First-principles data

low cristobalite (SiO2)
functional: PBE0@PBE
calculated direct gap Eg,dir: 8.089 eV
experiment: SiO2 (P42/mnm): optical gap 8.75 eV (single crystal, 290 K, optical absorption threshold)

Co1 F4 Fe1 (space group No. 65), uniaxially strained by -2.4% along [010]
functional: vdW-DF-C09
remark: without LO-TO splitting
highest Γ-point phonon frequency: 477 cm^-1